First-principles data

Formula, Symmetry, Case, Method, Volume [Å³/atom], expt.
ordered In1.5Al0.5O3, "R3, rhombohedral", +0.8% biaxial strain in the (0001) plane, PET-OMat-S (machine-learned potential), 12.1, -
ordered IrNiSi0.5Ge1.5, "Pm, monoclinic", -, PBE, 14.6, -
MnSe, I-4m2, -, TPSS, 24.6, MnSe (P63mc): volume 24.70 Å³/atom (diffraction)
cobalt (Co), "Im-3m, cubic", -, r²SCAN, 11.0, Co (Fm-3m): volume 11.17 Å³/atom (diffraction)
magnesium peroxide (MgO2), "Fm-3m, cubic", -, MACE-MPA-0 (machine-learned potential), 11.2, -
HfSnSi2O8, P2, -, r²SCAN, 10.9, -
ordered Mg0.5Cd0.5Te, "P3m1, trigonal", -, PBE, 35.4, -
ordered Ge0.6Si0.4, "R-3m, rhombohedral", -2.4% biaxial strain in the (0001) plane, Tersoff (force field), 20.7, -
Li3Ga2 intermetallic, "R-3m, rhombohedral", -, vdW-DF-C09, 15.0, volume 15.30 Å³/atom (diffraction)
ordered WSe1.5S0.5, "Cm, monoclinic", +2.4% biaxial strain in the (001) plane, r²SCAN+rVV10, 20.8, -
gallium aluminum arsenide (Ga4Al3As7), "Cm, monoclinic", Cm order with 52% unlike pairs, PBE, 23.8, -
cadmium tin selenide (CdSnSe2), "P4mm, tetragonal", -, r²SCAN+rVV10, 27.2, -
ordered NiGe0.25Si0.75, "R3, rhombohedral", -2% biaxial strain in the (0001) plane, PBE, 11.8, -
Pb2SeSO6, "Pm, monoclinic", +2% biaxial strain in the (010) plane, PBEsol, 15.4, -
TiSiC2, "P63mc, hexagonal", -1.5% uniaxial strain along [0001], PBE, 11.7, -
CdZn2Te3, P3m1, -, r²SCAN+D3(BJ), 29.9, -